Computed values

stishovite (SiO$_{2}$)
functional: DFT (r2SCAN)
calculated band gap E$_{g}$: 6.44 eV
lab value: optical gap = 8.75 eV (single crystal, 290 K, optical absorption threshold)

WTi2MoC4 in R3m
functional: MACE-MPA-0 (machine-learned potential)
lowest ω$_{opt}$(Γ) (< 0 if imaginary): -25.33 cm^-1

Hf$_{2}$MoNi in P4/mmm, No. 123
functional: DFT (r2SCAN)
density of electronic states g(E) within roughly 0.2 eV on either side of the Fermi level: 0.827 states/eV per atom
⟨v$_{F}$⟩: 3.756 10⁵ m/s

AuBiTe$_{2}$ in R$\bar{3}$m, No. 166, lattice parameters set to InBiTe$_{2}$ values
functional: HSE12
calculated band gap E$_{g}$: 0.00 eV

Mg$_{2}$YAg$_{3}$ in P4/mmm, No. 123, lattice parameters set to Mg$_{2}$YPd$_{3}$ values
functional: DFT-PBEsol
ρ$_{0λ}$ along c: 13.75 10⁻¹⁶ Ω m²

SrAg$_{2}$Se$_{2}$ in I4/mmm, No. 139
functional: DFT (r2SCAN)
hole eff. mass (directional harmonic avg.): 0.818 m_e
total energy with respect to the P$\bar{3}$m1 structure: 73.50 meV atom⁻¹

YClI$_{2}$ in C2/m, No. 12
functional: HSE06+D3
avg. distance from I to its 2 NNs: 3.024 angstrom

Ti$_{2}$As in P4/nmm, No. 129, lattice parameters set to Sc$_{2}$As values
functional: DFT (LDA)
density of electronic states g(E) within roughly 0.2 eV on either side of the Fermi level: 1.097 states/eV per atom